With rev-vdW-DF2, we obtain for HfTa6Mo2 (C2/m, no. 12) a calculated bandgap energy of 0.0 eV.
Calculations on MgZnPb6S8 (P-1, no. 2) with SOGGA11-X yield a calculated bandgap energy of 2.7 eV.
Calculations on La2Pt2SbP (11-20) (P3m1, no. 156) (6.6 Å thick film) with HSE yield a calculated bandgap energy of 0.4 eV.
Calculations on MnZn2N3 (100) (Cmc21, no. 36) (14.1 Å thick film) with HSE (remark: not the ground state) yield a calculated bandgap energy of 1.0 eV.
Calculations on TaRu2Fe (110) (Fm-3m, no. 225) (4.3 Å thick film) with DFT-LDA yield a calculated bandgap energy of 0.0 eV.
With MGGAC, we obtain for TaWCr2 (110) (Fm-3m, no. 225) (8.6 Å thick film) a calculated bandgap energy of 0.0 eV.
Calculations on Cu8Ge (I4/mmm, no. 139) with HSE yield a calculated bandgap energy of 0.0 eV.
With r²SCAN, we obtain for Sr4BiBr5 (100) (C2/m, no. 12) (9.2 Å thick film) a calculated bandgap energy of 1.8 eV.
Calculations on Ag2H2F5 (010) (Immm, no. 71) (4.8 Å thick film) with HSE yield a calculated bandgap energy of 0.0 eV.
With HISS, we obtain for the (100) surface of SrAg2Al2 (I4/mmm) (4.3 Å film) a calculated bandgap energy of 0.0 eV.
Calculations on the (100) surface of V2O3 (C2/m) (19.9 Å film) with HSEsol yield a calculated bandgap energy of 0.0 eV. In experiments on bulk V2O3 (C2/c), the band gap is 0.6 eV (at an unstated temperature).
With PBEsol+DMFT, we obtain for a slab model of the (101) surface of NbIr (thickness ~9 Å, Mn replacing the outermost Nb atoms) a calculated bandgap energy of 0.0 eV.